Simulation summary

We ran r2SCAN meta-GGA on Zn2Y2Te (P-6m2) and found that its volume per atom is 24.4 Å³ per atom.
When ZnCuRhNi (F-43m) is calculated with r2SCAN meta-GGA, the volume per atom is 12.2 Å³ per atom.
We ran r2SCAN+U+rVV10 on Mn(H2SO4)2(HSO4)2 (P21/c) and found that its volume per atom is 10.8 Å³ per atom.
When BiCdBa2Sb (Cmc21) is calculated with r2SCAN+rVV10, the volume per atom is 38.6 Å³ per atom.
When La2NI2F (Ibam) is calculated with r2SCAN+rVV10, the volume per atom is 26.8 Å³ per atom.
We ran r2SCAN meta-GGA on Sn5Sb (P6/mmm) and found that its volume per atom is 27.9 Å³ per atom.
We ran r2SCAN meta-GGA on Sn6Ni4La (Fmm2) and found that its volume per atom is 19.9 Å³ per atom.
When Pt4PdCa2Ge3 (P-4m2) is calculated with r2SCAN meta-GGA, the volume per atom is 18.5 Å³ per atom.
We ran r2SCAN+rVV10 on CuBa3 (Cmcm) and found that its volume per atom is 47.0 Å³ per atom.
When Hg2PCl (Pmma) is calculated with r2SCAN+rVV10, the volume per atom is 26.6 Å³ per atom.
We ran r2SCAN meta-GGA on Cs2HPO4·2H2O (P21/c) and found that its volume per atom is 13.6 Å³ per atom. As measured, it has a volume of 13.44 Å³/atom (100 K, diffraction).
We ran r2SCAN meta-GGA on Ca2CuF6 (P42/mnm) and found that its volume per atom is 14.1 Å³ per atom.
We ran r2SCAN+U on PuKCl5 (C2/c) and found that its volume per atom is 34.4 Å³ per atom.
We ran r2SCAN+U+rVV10 on MnBaGe2Cl8 (P-1) and found that its volume per atom is 27.0 Å³ per atom.
We ran r2SCAN+rVV10 on SnGeCl4 (C2/m) and found that its volume per atom is 27.3 Å³ per atom.
We ran r2SCAN+rVV10 on NpPbBr6 (C2/m) and found that its volume per atom is 35.5 Å³ per atom.
We ran r2SCAN+U on GdY3Fe4O12 (Pm) and found that its volume per atom is 11.4 Å³ per atom.
We ran r2SCAN meta-GGA on SrCrFeP2 (I-4m2) and found that its volume per atom is 18.7 Å³ per atom.
When mullite-type Mn2NdO5 is calculated with r2SCAN+U, the volume per atom is 11.6 Å³ per atom. When it is measured, the volume is 11.40 Å³/atom (293 K, diffraction).
When Ti4CSe5 (C2/m) is calculated with r2SCAN meta-GGA, the volume per atom is 18.4 Å³ per atom.
When AgSrSF (P4/nmm) is calculated with r2SCAN meta-GGA, the volume per atom is 18.8 Å³ per atom.
We ran r2SCAN meta-GGA on NbZr3N4 (R-3m) and found that its volume per atom is 11.7 Å³ per atom.
When Ti2CoCu (P4/mmm) is calculated with r2SCAN meta-GGA, the volume per atom is 13.9 Å³ per atom.
When InIrMg4 (C2/c) is calculated with r2SCAN meta-GGA, the volume per atom is 21.3 Å³ per atom.
When Tm2CuS2O14Te2 (P-1) is calculated with r2SCAN+U, the volume per atom is 13.0 Å³ per atom. Experimentally, it has a volume of 13.17 Å³/atom (298 K, diffraction).
We ran r2SCAN+rVV10 on InPb2NaI6 (R3) and found that its volume per atom is 42.5 Å³ per atom.
When C15H14O2 (P-1) is calculated with r2SCAN+rVV10, the volume per atom is 8.9 Å³ per atom.
When Ba5YS6 (C2/m) is calculated with r2SCAN+rVV10, the volume per atom is 30.0 Å³ per atom.
We ran r2SCAN meta-GGA on CoMn2 (Imma) and found that its volume per atom is 12.6 Å³ per atom.
We ran r2SCAN meta-GGA on AgBiO5Se (C2/c) and found that its volume per atom is 16.6 Å³ per atom.
When PuCd2MgO6 (R3) is calculated with r2SCAN meta-GGA, the volume per atom is 12.7 Å³ per atom.
When Zn3Ce (Pnma) is calculated with r2SCAN meta-GGA, the volume per atom is 19.3 Å³ per atom.